First-principles data

MoCrN₂ (P6₃/mmc, no. 194), +1.2% biaxial strain in the (0001) plane
functional: GGA-PBEsol
density of electronic states g(E) within roughly 0.2 eV on either side of the Fermi level: 0.629 states/eV per atom
ΔE vs. the undeformed cell: 5.355 meV per atom
mean in-plane stress σ∥ (positive = tensile): 8.030 GPa

TaHfZr₂Ge₄ (Pmmm, no. 47)
functional: GGA-PBE
density of electronic states g(E) within roughly 0.2 eV on either side of the Fermi level: 0.462 states/eV per atom

copper (Cu), at 10 GPa
functional: GGA-PBE
density of electronic states g(E) within roughly 0.2 eV on either side of the Fermi level: 0.288 states/eV per atom
mean Fermi velocity ⟨vF⟩: 11.07 10⁵ m/s

rock-salt vanadium nitride (Fm3̄m, no. 225)
functional: AM05
density of electronic states g(E) within roughly 0.2 eV on either side of the Fermi level: 0.797 states/eV per atom
mean Fermi velocity ⟨vF⟩: 4.491 10⁵ m/s
Hill-averaged shear modulus GH: 171.5 GPa
Hill-averaged Young's modulus: 440.1 GPa
elastic tensor component C11: 683.6 GPa
elastic tensor component C12: 165.2 GPa
experiment: shear modulus = 159 GPa (isotropic average), Young's modulus = 380 GPa (cubic, 298 K); VN (Fm-3m): C11 = 533 GPa (film, line-focus acoustic microscopy), C12 = 135 GPa (film, line-focus acoustic microscopy)

Ag₂Mg (Cmcm, no. 63), at 8 GPa
functional: WC
remark: doubtful: this method may have relaxed the cell to another structure than the given one
density of electronic states g(E) within roughly 0.2 eV on either side of the Fermi level: 0.278 states/eV per atom

Ru₅Nb₃HfTi (Pm, no. 6)
functional: r²SCAN
density of electronic states g(E) within roughly 0.2 eV on either side of the Fermi level: 0.626 states/eV per atom

hexagonal nickel selenide (P6₃/mmc, no. 194), +2% biaxial strain in the (11-20) plane, other dimensions held
functional: DFT-LDA
density of electronic states g(E) within roughly 0.2 eV on either side of the Fermi level: 0.628 states/eV per atom
ΔE vs. the undeformed cell: 10.43 meV per atom
mean in-plane stress σ∥ (positive = tensile): 5.801 GPa

NiPtSi₂ (Pmn2₁, no. 31), +1.5% uniaxial strain along [010]
functional: GGA-PBEsol
density of electronic states g(E) within roughly 0.2 eV on either side of the Fermi level: 0.276 states/eV per atom
ΔE vs. the undeformed cell: 1.925 meV per atom
tension-positive uniaxial stress: 2.856 GPa